Simulation summary

Within PBE, a (11-20)-oriented surface of PbSn [R-3m] (10.2 Å film) is found to have an electronic density of states near the Fermi level (within about 0.2 eV) of 0.545 states/eV per atom. Within PBEsol, Si2GeSn [R3m] is found to have an electronic density of states near the Fermi level (within about 0.4 eV) of 0.101 states/eV per atom. MgLiNiIn [I-4m2] was studied in PBE, where its electronic density of states near the Fermi level (within about 0.4 eV) equals 0.414 states/eV per atom and its mixing enthalpy with respect to Fm-3m MgNi2In and Fm-3m MgLi2In equals -40.80 meV/atom. Within r²SCAN+D3(BJ), a Cu_Mg center in Mg3ZnO4 [Pm-3m] (1 in 12) (remark: doubtful: it includes the strain energy of another functional's geometry) is found to have a substitution energy of 5.16 eV. Vanadium on the Ti site in HfTiH4 [R-3m] (1 in 4) was studied in PBEsol, where its electronic density of states near the Fermi level (within about 0.4 eV) equals 0.437 states/eV per atom. Within PBEsol+U, In substituting for Sn in normal spinel Mg2SnO4 [Fd-3m] (1 in 4) (remark: doubtful: the moment doesn't fit the electron count, so bands are partly filled on this k-mesh) is found to have a M_tot per cell of 0.849 μ_B and a largest local magnetic moment (spin contribution) of 0.129 μ_B. BaCuNiAs2 [I-4m2] was studied in PET-OMat-S (machine-learned potential), where its frequency of the lowest Γ-point optical mode (negative values denote imaginary frequencies) equals 15.40 cm⁻¹. A Zr_Y center in M'-yttrium tantalate [P2/c] (1 in 4) was studied in AM05, where its calculated largest energy gap near the Fermi level equals 3.836 eV and its calculated E_LUMO − E_HOMO equals 0.000 eV. Measurements on undoped YTaO4 (P2/c) find a band gap of 5.1 eV (powder, absorption edge and luminescence excitation). A (010)-oriented surface of Hg3ZnSe2Te2 [Cm] (10.9 Å film) was studied in PBEsol, where its mean distance to the closest neighbouring atom equals 2.573 Å, its distance between the top and bottom atomic planes of the slab equals 9.433 Å and its min. internuclear distance equals 2.388 Å. Within MACE-MPA-0 (machine-learned potential), In3AlSb2As2 [Pmm2] is found to have a volume per atom of 31.1 Å3/atom. A (001)-oriented surface of B1 zirconium nitride (13.7 Å film) was studied in optB88-vdW, where its electronic density of states near the Fermi level (within about 0.2 eV) equals 0.309 states/eV per atom. Sr substituting for Y (site 3 of 5) in LaY5O9 [Cm] (20% Sr) was studied in PBEsol, where its calculated largest energy gap near the Fermi level equals 3.757 eV and its calculated E_LUMO − E_HOMO equals 0.020 eV. Within PBE+D3(BJ), AsPS3 [P2_1/c] is found to have a conduction-band effective mass of 0.89 mₑ. A neutral Vac_Se center in a sheet of gallium selenide (64-atom cell) was studied in PBE, where its vertical distance between the top and bottom atoms equals 5.082 Å, its average outward movement of the atoms coordinating the defect site equals -0.266 Å and its largest displacement magnitude among host-lattice atoms equals 0.347 Å. A neutral Vac_Te center (next to 3 Bi and 3 Ge) in GeBi2Te4 [R3m] (28-atom cell) was studied in r²SCAN+rVV10, where its average outward movement of the atoms coordinating the defect site equals -0.089 Å and its largest displacement magnitude among host-lattice atoms equals 0.187 Å. Within PBEsol, TiGeO4 [Cmmm] is found to have a calculated bandgap energy of 1.25 eV. A (010)-oriented surface of BaZn2As2 [Pnma] (4.2 Å film) was studied in revPBE+D3(BJ), where its calculated bandgap energy equals 0.94 eV. In experiments on bulk BaZn2As2 (tetragonal ThCr2Si2-type (beta), I4/mmm), the band gap is 0.23 eV (ceramic, four-probe dc conductivity). Within PET-MAD-S 1.6 (machine-learned potential), TaMoN2 [P-3m1] (remark: without LO-TO splitting) is found to have a highest optical phonon frequency at Γ of 527 cm⁻¹. A (100)-oriented surface of α-arsenic tritelluride [C2/m] (7.0 Å film) was studied in HSE06@PBE, where its E_vac − E_CBM equals 4.13 eV. B2 CoFe [Pm-3m] was studied in EAM (force field), where its volume per atom equals 11.4 Å3/atom. Experimentally, it has a volume of 11.66 Å³/atom (diffraction). Within HSE06, SnSi5 [Imm2] is found to have a calculated bandgap energy of 0.90 eV. Y2Bi3SbO8Br2 [I4mm] was studied in MACE-MPA-0+D3(BJ) (machine-learned potential), where its transverse wave speed c_T in a polycrystalline solid equals 2.312 km/s and its Debye temperature from elastic constants equals 299.4 K. Within PBE, WMoGe2Si2 [C2/m] is found to have a heat of formation of -0.20 eV/atom. MgZnI4 [P2/m] was studied in r²SCAN+D3(BJ), where its conduction-band effective mass equals 0.52 mₑ.